Calculated properties

crystal & space group & theory & remark & result & observed \\
\hline
Cl6 Fr2 Pu1 Rb1 & Fm-3m, No. 225 & r2SCAN+rVV10 & - & calculated direct band gap 1.17 eV; calculated band gap including spin-orbit coupling 1.01 eV & - \\
Zn2PN3 & Cmc21 & HSE06 hybrid DFT & - & calculated direct band gap 4.97 eV; calculated band gap including spin-orbit coupling 4.17 eV & band gap 4.2 eV (powder, N K-edge X-ray emission and absorption spectroscopy) \\
C14H14CdN6O3S2 & C2/c, No. 15 & HSE06 hybrid DFT & - & calculated direct band gap 4.00 eV; calculated band gap including spin-orbit coupling 3.99 eV & - \\
Cd2 K3 Rb1 Sn2 & Pm, No. 6 & HSE06 hybrid DFT & - & calculated direct band gap 0.67 eV; calculated band gap including spin-orbit coupling 0.35 eV; calculated min. direct gap (incl. SOC) 0.68 eV & - \\
Cr1 Mo1 O6 Sr2 & P21/c, No. 14 & r2SCAN+U & - & calculated direct band gap 0.65 eV & - \\
Br6 Ge1 Ho1 Tl1 & P312, No. 149 & HSE06 hybrid DFT & 4f levels left out & calculated direct band gap 4.19 eV; calculated band gap including spin-orbit coupling 3.78 eV; calculated min. direct gap (incl. SOC) 3.95 eV & - \\
Ag3 Cl4 K1 & I-42m, No. 121 & HSE06 hybrid DFT & - & calculated direct band gap 2.56 eV; calculated band gap including spin-orbit coupling 2.24 eV & - \\
Cs2Pr2PaSe6 & C2/m & r2SCAN+rVV10 & 4f levels left out & calculated direct band gap 0.70 eV; calculated band gap including spin-orbit coupling 0.58 eV & - \\
O4 Si1 Sr1 Tl2 & Pmn21, No. 31 & r2SCAN+rVV10 & - & calculated direct band gap 1.47 eV; calculated band gap including spin-orbit coupling 1.22 eV & - \\
Li2 O4 Rb2 Th1 & C2/m, No. 12 & HSE06 hybrid DFT & - & calculated direct band gap 5.22 eV; calculated band gap including spin-orbit coupling 4.87 eV; calculated min. direct gap (incl. SOC) 5.10 eV & - \\
O6 Rh1 Ru1 Ti1 & P-31c, No. 163 & HSE06 hybrid DFT & - & calculated direct band gap 1.24 eV & - \\
Na1 O7 S2 Tl1 & P-1, No. 2 & HSE06 hybrid DFT & - & calculated direct band gap 6.40 eV; calculated band gap including spin-orbit coupling 6.03 eV; calculated min. direct gap (incl. SOC) 6.11 eV & - \\
Cl6 Cs2 Re1 & Fm-3m, No. 225 & HSE06 hybrid DFT & - & calculated direct band gap 3.09 eV & - \\
Cs2InCmI6 & Fm-3m, No. 225 & HSE06 hybrid DFT & - & calculated direct band gap 2.61 eV; calculated band gap including spin-orbit coupling 2.38 eV & - \\
Al1 Cr2 O8 Tl1 & C2/m, No. 12 & HSE06 hybrid DFT & - & calculated direct band gap 3.63 eV; calculated band gap including spin-orbit coupling 3.50 eV; calculated min. direct gap (incl. SOC) 3.62 eV & - \\
Ge1 Rb1 S3 Y1 & P21/m, No. 11 & HSE06 hybrid DFT & - & calculated direct band gap 1.85 eV; calculated band gap including spin-orbit coupling 1.74 eV & - \\
Mo2 Se1 Te3 & P-6m2, No. 187 & HSE06 hybrid DFT & - & calculated direct band gap 0.52 eV; calculated band gap including spin-orbit coupling 0.38 eV; calculated min. direct gap (incl. SOC) 0.38 eV & - \\
Ba2 Bi1 Ga1 O1 & P21/m, No. 11 & HSE06 hybrid DFT & - & calculated direct band gap 0.62 eV; calculated band gap including spin-orbit coupling 0.42 eV; calculated min. direct gap (incl. SOC) 0.47 eV & - \\
Co1 Rb3 Rh2 S6 & C2/m, No. 12 & HSE06 hybrid DFT & - & calculated direct band gap 2.42 eV; calculated band gap including spin-orbit coupling 2.33 eV & - \\
Ge3 In2 O12 Sr3 & Ia-3d, No. 230 & HSE06 hybrid DFT & - & calculated direct band gap 4.45 eV; calculated band gap including spin-orbit coupling 4.45 eV & - \\
Ce2 Ge1 La1 N5 & I4/mcm, No. 140 & HSE06 hybrid DFT & - & calculated direct band gap 1.83 eV; calculated band gap including spin-orbit coupling 1.79 eV & - \\
In2 O5 Sn1 & Pnma, No. 62 & HSE06 hybrid DFT & - & calculated direct band gap 2.65 eV; calculated band gap including spin-orbit coupling 2.51 eV; calculated min. direct gap (incl. SOC) 2.65 eV & - \\
C11H19Cl2FeN2PS & P-1, No. 2 & HSE06 hybrid DFT & - & calculated direct band gap 3.31 eV & - \\
Ag1 Br6 Tl2 V1 & P-1, No. 2 & HSE06 hybrid DFT & - & calculated direct band gap 2.34 eV; calculated band gap including spin-orbit coupling 2.24 eV & - \\